Within DFT-r2SCAN, monoclinic CdHgK₂F₆ in P2₁/c, monoclinic is found to have an ε_elec from r2SCAN of 2.44.
HgZnSe2 in I-42d was studied in DFT-r2SCAN, where its ε_elec from r2SCAN equals 8.96.
Within DFT-r2SCAN, monoclinic WTiO₅ in C2/m, monoclinic is found to have an ε_elec from r2SCAN of 5.31.
monoclinic GaMgAgSe₃ in Cm, monoclinic was studied in DFT-r2SCAN, where its ε_elec from r2SCAN equals 6.31.
MgO in Fm-3m was studied in DFT-r2SCAN, where its ε_elec from r2SCAN equals 3.00. Experiment gives it an electronic permittivity of 3 (from n squared).
Within DFT-r2SCAN, tetragonal In₂PbSrGe₈N₁₄ in P4̄, tetragonal is found to have an ε_elec from r2SCAN of 6.07.
rhombohedral Ag₂Sr₂SeSF₂ in R3m, rhombohedral was studied in DFT-r2SCAN, where its ε_elec from r2SCAN equals 4.54.
tetragonal ordered In₀.₅Al₀.₅Sb in I4̄2d, tetragonal was studied in DFT-r2SCAN, where its ε_elec from r2SCAN equals 12.02.
Within DFT-r2SCAN, monoclinic Ti₁₂GeW₂O₃₂ in C2, monoclinic is found to have an ε_elec from r2SCAN of 5.71.
orthorhombic Al₃Li₂NaSb₂Te₂Br₂ in Pmc2₁, orthorhombic was studied in DFT-r2SCAN, where its ε_elec from r2SCAN equals 5.42.
Within DFT-r2SCAN, orthorhombic W₂Na₂O₇ in Cmce, orthorhombic is found to have an ε_elec from r2SCAN of 3.09.
tetragonal In₂SeS₂ in I4₁md, tetragonal was studied in DFT-r2SCAN, where its ε_elec from r2SCAN equals 4.66.
rhombohedral UCaO₄ was studied in DFT-r2SCAN, where its ε_elec from r2SCAN equals 5.63.
monoclinic TiZrZn₂N₄ in Pc, monoclinic was studied in DFT-r2SCAN, where its ε_elec from r2SCAN equals 8.87.
YScO3 in Pnma was studied in DFT-r2SCAN, where its ε_elec from r2SCAN equals 4.35.
Within DFT-r2SCAN, monoclinic Ca₂Li₃PN₄ in C2/m, monoclinic is found to have an ε_elec from r2SCAN of 4.69.
Within DFT-r2SCAN, trigonal Ga₂ScLuSrOS₆ in P312, trigonal is found to have an ε_elec from r2SCAN of 5.25.
α-AlNaO₂ in R3̄m, rhombohedral was studied in DFT-r2SCAN, where its ε_elec from r2SCAN equals 2.79.
orthorhombic Zn₆LiIO₄F₁₂ in Pmmm, orthorhombic was studied in DFT-r2SCAN, where its ε_elec from r2SCAN equals 2.79.
Within DFT-r2SCAN, monoclinic ordered Ba₀.₅Ca₀.₅H₂ in P2₁/m, monoclinic is found to have an ε_elec from r2SCAN of 4.14.
Within DFT-r2SCAN, spinel Ga₂ZnO₄ in Fd3̄m, cubic is found to have an ε_elec from r2SCAN of 3.83. In the lab, it shows an electronic permittivity of 3.78 (single crystal, infrared ellipsometry).
rhombohedral Sr₆YAlB₆O₁₈ in R3̄, rhombohedral was studied in DFT-r2SCAN, where its ε_elec from r2SCAN equals 3.01.
Within DFT-r2SCAN, orthorhombic LuLaO₃ in Pnma, orthorhombic is found to have an ε_elec from r2SCAN of 4.36.
monoclinic B₅C₆N₅ in Cc, monoclinic was studied in DFT-r2SCAN, where its ε_elec from r2SCAN equals 7.02.
Within DFT-r2SCAN, monoclinic Al₃Zn₂Cd₂Cu₃Te₈Se₂ in C2, monoclinic is found to have an ε_elec from r2SCAN of 8.12.
monoclinic AlMg₂CaSrLiN₄ in P2₁/m, monoclinic was studied in DFT-r2SCAN, where its ε_elec from r2SCAN equals 5.07.
Within DFT-r2SCAN, Ba2GaTaO6 in Fm-3m is found to have an ε_elec from r2SCAN of 4.49.
PbTiI6 in P-31c was studied in DFT-r2SCAN, where its ε_elec from r2SCAN equals 7.37.
Th3P4-type Zr₃N₄ was studied in DFT-r2SCAN, where its ε_elec from r2SCAN equals 11.23.
Within DFT-r2SCAN, tetragonal MgRb₂Br₄ in I4/mmm, tetragonal is found to have an ε_elec from r2SCAN of 2.78.
Sc2Zr5O13 in R3 was studied in DFT-r2SCAN, where its ε_elec from r2SCAN equals 4.87.
Within DFT-r2SCAN, fergusonite NbLuO₄ is found to have an ε_elec from r2SCAN of 4.62.